According to r2SCAN+D3(BJ), the tantalum molybdenum rhenium sulfide Ta₂MoReS₈ [Cm] (ε_biax = +2.4% in the (100) plane) has an atomic volume of 19.1 A^3/atom.
According to PBE, titanium(IV) oxide-II (ε_biax = +1.5% in the (010) plane) has a calculated band gap of 2.39 eV. When TiO2 (Pbcn) is measured, the optical gap is 3.18 eV (nanostructure, roughly, taken as an indirect gap, at an unstated temperature, by EELS and diffuse reflectance, on a nanocrystalline powder).
According to PET-OMat-S (machine-learned potential), R8 germanium ((11-20)-plane biaxial strain: -2.25%, cell clamped out of plane) has a strain-induced change in total energy of 9.045 meV per atom and a mean in-plane normal stress in the tension-positive convention of -3.128 GPa.
According to PBE+D3(BJ), CuSiO₃ (copper(II) metasilicate) [Pmn2₁] (at p = 2 GPa) has a lattice parameter a of 2.840 Å, a cell parameter along the b axis of 4.271 Å, a lattice parameter c of 9.517 Å, a D_calc of 4.016 g/cm^3, a mean nearest-neighbor separation of 1.663 Å and a shortest Cu nearest-neighbour distance of 1.801 Å.
At the LDA level, intermetallic Cu₄CoNiSn₂ [Amm2] (+2.4% axial strain in the [001] direction) shows a near-Fermi-level density of states (DOS, window half-width ≈ 0.2 eV) of 0.571 states/eV per atom, a strain-induced change in total energy of 3.120 meV per atom and a uniaxial normal stress (compression negative) of 3.137 GPa.
According to r2SCAN, wurtzite CdSe [P63mc] (remark: without LO-TO splitting) has a highest phonon wavenumber at q = 0 (without LO–TO splitting) of 184 1/cm.
According to rev-vdW-DF2, hexagonal iron monotelluride has an E_f of 0.03 eV atom⁻¹.
According to PET-OMAD-S (machine-learned potential), intermetallic LiMgSn [P6₃/mmc] has an elastic stiffness constant C44 of 15.35 GPa, a polycrystalline Poisson's ratio ν (Hill average) of 0.302, an aggregate compressional wave velocity VP of 3.878 km/s, a polycrystalline shear wave velocity of 2.064 km/s and a Debye temperature ΘD from the average sound velocity of 246.6 K.
At the SevenNet-l3i5 (machine-learned potential) level, the vanadium molybdenum cobalt silicide VMoCo₂Si₂ [P-4m2] (at p = 4.5 GPa) shows an atomic volume of 13.5 A^3/atom.
At the Stillinger-Weber (force field) level, ordered Hg₀.₅Zn₀.₅Se [P3m1] shows a Voigt–Reuss–Hill shear modulus of 23.07 GPa, a modulus of elasticity (Hill average) of 61.27 GPa, an elastic stiffness constant C11 of 100.4 GPa, an elastic stiffness constant C12 of 46.52 GPa, an elastic stiffness constant C13 of 38.73 GPa and an elastic stiffness constant C33 of 87.42 GPa.
At the SevenNet-0+D3(BJ) (machine-learned potential) level, Zn4SnSiO8 [F-43m] shows a lowest zone-centre optic mode frequency (negative when imaginary) of 83.08 1/cm.
At the PBEsol level, Sn₃S₂Se [Immm] (using the Pb₃S₂Se cell parameters) shows a mean nearest-neighbor separation of 2.953 Å and a ⟨d⟩ from the Sn site to its 6 NNs of 2.986 Å.
At the revTPSS level, HfNbO4 [P-4m2] shows a near-Fermi-level density of states (DOS, window half-width ≈ 0.2 eV) of 0.659 states/eV per atom.
According to PBEsol, the tungsten molybdenum oxide W₂MoO₉ [P-3m1] (remark: doubtful: the gap is so narrow that the bands may be inverted) has a me* of 0.22 m_e.
According to optB86b-vdW, K2CaNI [P4/mmm] has a calculated band gap of 0.00 eV.
At the PBEsol level, the indium scandium aluminum nitride In₃Sc₂AlN₆ [P31m] (using the In₃AlGa₂N₆ cell parameters) shows a calculated direct gap Eg,dir of 1.639 eV.